[PET-OMAD-S (machine-learned potential)] monoclinic LaYSc2Au4In4 in C2/m (remark: without LO-TO splitting): top zone-centre optical mode = 194 1/cm
[DFT-HSE06] monoclinic Sr2SiF8 in C2/m, under uniaxial strain of +2% in the [001] direction (remark: without LO-TO splitting): top zone-centre optical mode = 809 1/cm
[DFT-r2SCAN] SrZn2O3 in Cmmm (remark: without LO-TO splitting): top zone-centre optical mode = 595 1/cm
[DFT-r2SCAN] cubic SrGeO3 (strontium germanate) in Pm-3m, under 10 GPa pressure (remark: without LO-TO splitting): top zone-centre optical mode = 690 1/cm
[DFT-r2SCAN] tetragonal MgGa2Se4 (magnesium gallium selenide) in P-42m (remark: without LO-TO splitting): top zone-centre optical mode = 298 1/cm
[DFT-PBEsol] LiZrPdIn in F-43m (remark: without LO-TO splitting): top zone-centre optical mode = 380 1/cm
[MACE-MPA-0 (machine-learned potential)] InGa6As4Sb3 in Cm (remark: without LO-TO splitting): top zone-centre optical mode = 232 1/cm
[PET-OMAD-S (machine-learned potential)] MgPtSi in P4/nmm (remark: without LO-TO splitting): top zone-centre optical mode = 363 1/cm
[DFT-r2SCAN] orthorhombic TiV3C4 in Pmm2 (remark: without LO-TO splitting): top zone-centre optical mode = 714 1/cm
[rVV10] triclinic VS2IBr in P-1 (remark: without LO-TO splitting): top zone-centre optical mode = 568 1/cm
[PET-OMat-S (machine-learned potential)] Cu2ZnSiS4 in Pc (remark: without LO-TO splitting): top zone-centre optical mode = 490 1/cm
[HISS] tetragonal MgYSn2 in P4/mmm, under +1.5% shear between [001] and [110] (remark: without LO-TO splitting): top zone-centre optical mode = 212 1/cm
[DFT-r2SCAN] monoclinic PbZn2CdSe2Te2 in Cm (remark: doubtful: this method may have relaxed the cell to another structure than the given one; without LO-TO splitting): top zone-centre optical mode = 224 1/cm
[DFT-HSE06] monoclinic Sr2PbSnO6 in P2_1/c (remark: without LO-TO splitting): top zone-centre optical mode = 697 1/cm
[DFT-PBEsol] tetragonal BeAl2Te4 in I-4 (remark: without LO-TO splitting): top zone-centre optical mode = 461 1/cm
[rVV10] monoclinic PbBr3 in C2/m, under +2.25% shear between [100] and [010] (remark: without LO-TO splitting): top zone-centre optical mode = 207 1/cm
[HSEsol+SOC] orthorhombic Cs2GeP2 in Ibam (remark: without LO-TO splitting): top zone-centre optical mode = 374 1/cm
[DFT-PBEsol] rhombohedral Ba2CuAu in R3m (remark: without LO-TO splitting): top zone-centre optical mode = 149 1/cm
[DFT-r2SCAN] In3AsSb2 in Imm2 (remark: without LO-TO splitting): top zone-centre optical mode = 209 1/cm
[DFT-HSE06] cubic TiVCr4 in F-43m, using the TiTaCr4 cell parameters (remark: without LO-TO splitting): top zone-centre optical mode = 407 1/cm
[PET-OMAD-S (machine-learned potential)] fluorite-type barium fluoride, starting from the C2/m structure (remark: without LO-TO splitting): top zone-centre optical mode = 236 1/cm [expt.: highest zone-centre phonon 240.9 cm⁻¹ (fluorite, single crystal, 300 K, Raman spectroscopy)]
[DFT-HSE06] trigonal IrPt2Al2 in P-3m1, under 10 GPa pressure (remark: without LO-TO splitting): top zone-centre optical mode = 390 1/cm
[MACE-MPA-0 (machine-learned potential)] cubic MgZrFe4 in F-43m (remark: without LO-TO splitting): top zone-centre optical mode = 261 1/cm
[AM05] PbMgSnTe3 in Imm2 (remark: without LO-TO splitting): top zone-centre optical mode = 190 1/cm